Calculations on BaAg2SiSeS3 in Cm, No. 8 with r2SCAN yield a volume of 23.9 Å³ per atom.

Calculations on BiBr3 in C2/m, No. 12 with HSE06+BSE yield a refractive index at 589 nm with excitons of 2.604.

Calculations on TaMn4Ru in F-43m, No. 216 with HSE06 yield a computed band gap of 0.00 eV.

Calculations on Ca2Mg3Pd2 in C2/m with HISS yield a computed band gap of 0.00 eV.

Calculations on PdAl2 in Fm-3m, No. 225 with r2SCAN yield a lattice constant a of 5.900 Å, a density of 5.187 g/cm³, a mean distance to the nearest neighbour of 2.555 Å and a shortest distance from Pd to another atom of 2.555 Å.

Calculations on CsRb2YI6 in R3, No. 146 with HSE06 yield a computed band gap of 4.71 eV.

With MS-B86bl, we obtain for SrMgZnAl in F-43m, No. 216 (under 1.5 GPa) a density of states within about 0.2 eV of the Fermi level of 0.327 states/eV per atom and a mean Fermi velocity of 8.851 10⁵ m/s.

With Stillinger-Weber (force field), we obtain for Cd3Hg2SSe4 in R3m, No. 160 an elastic constant C44 of 24.08 GPa, a Poisson's ratio (Hill average) of 0.287, a longitudinal speed of sound in a polycrystal of 3.693 km/s, a transverse speed of sound in a polycrystal of 2.019 km/s and an elastic Debye temperature of 222.7 K.

With PBEsol, we obtain for Li2GeMoN4 in I-4, No. 82 ((001) biaxial strain, ε = +2%) an energy relative to the unstrained cell of 2.827 meV/atom and a mean in-plane stress, positive in tension of 1.878 GPa.

With PBEsol, we obtain for Ti4NbCu3 in P4/mmm, No. 123 a spin polarisation near the Fermi level of 1.95 % and a largest spin moment on one atom of 0.606 μB.

With rVV10, we obtain for Pt3Se4Te2 in P3m1, No. 156 (under 0.5 GPa) a density of states within about 0.2 eV of the Fermi level of 0.350 states/eV per atom.

With HSE06, we obtain for LaRuIrGa2 in I-4m2, No. 119 a computed band gap of 0.00 eV.

Calculations on FePTe in P21/c, No. 14 with r2SCAN yield a lowest optical phonon at the zone centre (negative if imaginary) of 113.7 cm⁻¹.

Calculations on Ca2AlBiO6 in I4/m with AK13 (remark: doubtful) yield a hole mass (harmonic mean over directions) of 1.927 m_e.

Calculations on La2CN2O2 in P-3m1 with PBEsol (remark: without LO-TO splitting) yield a highest zone-center phonon of 2075 cm⁻¹.

Calculations on In2O3 in R-3 (+1.5% shear strain between [11-20] and [1-100]) with PBEsol yield an energy relative to the unstrained cell of 0.693 meV/atom and a shear stress of 1.097 GPa.

With PBEsol, we obtain for AgCuSi in F-43m, No. 216 a formation energy of 0.17 eV per atom.

Calculations on Sr2RhAl in R3m with HSE06 yield a computed band gap of 0.00 eV.

With PET-MAD-S 1.6 (machine-learned potential), we obtain for Rb2SeCl6 in Fm-3m, No. 225 a volume of 28.4 Å³ per atom. In experiments on Rb2SeCl6 (Fm-3m), the volume is 27.59 Å³/atom (diffraction).

Calculations on BaCaPCl in R3m, No. 160 with PBEsol (remark: without LO-TO splitting) yield a highest zone-center phonon of 251 cm⁻¹.

Calculations on LiGaSeS in I212121 (-0.75% biaxial strain in the (001) plane) with PBEsol yield an energy relative to the unstrained cell of 0.307 meV/atom and a mean in-plane stress, positive in tension of -0.312 GPa.

Calculations on Te2Se in P63mc, No. 186 (under uniaxial strain of +2% in the [1-100] direction) with GW (G₀W₀@r²SCAN) yield a computed smallest direct gap of 0.768 eV.

With PBEsol+U, we obtain for TaVIr2O8 in Immm, No. 71 a density of states within about 0.4 eV of the Fermi level of 0.298 states/eV per atom, a spin polarisation near the Fermi level of 4.31 % and a largest spin moment on one atom of 1.265 μB.

Calculations on Au5Sn2 in P4/mmm, No. 123 with PBEsol (remark: without LO-TO splitting) yield a highest zone-center phonon of 149 cm⁻¹.